| formula | space group | theory | result | measured |
|---|---|---|---|---|
| monoclinic NaSbS2 | C2/c | BLYP | calculated band-gap energy 1.26 eV | band gap 1.73 eV (monoclinic, powder, 300 K, UV-Vis diffuse reflectance) |
| chalcopyrite AgFeSe₂ | I4̄2d | PBEsol | lattice parameter a 5.787 angstrom; length of lattice vector c 10.801 angstrom | - |
| C15 LuRh2 | Fd-3m | rev-vdW-DF2 | lattice parameter a 7.421 angstrom | a = 7.412 Å (C15 Cu2Mg type) |
| NaMgF3 | Pnma | r2SCAN+D3 | calculated minimum vertical gap between the valence and conduction bands 8.16 eV | - |
| sulvanite Cu3NbS4 | P-43m | PBE | cell volume per atom 21.3 Å³ per atom | volume 20.80 Å³/atom (294 K, diffraction) |
| AlI3 | P21/c | MS2 | E_form -0.68 eV per atom | formation enthalpy -315 kJ/mol (298 K) |
| BaNd₂CuO₅ | P4/mbm | BLYP | electronic contribution to the dielectric constant 5.43 | - |
| K₂FeGe₃Se₈ | P2₁ | r2SCANh | lattice parameter a 7.479 angstrom; b 12.699 angstrom; length of lattice vector c 17.756 angstrom; lattice angle β 97.86 ° | - |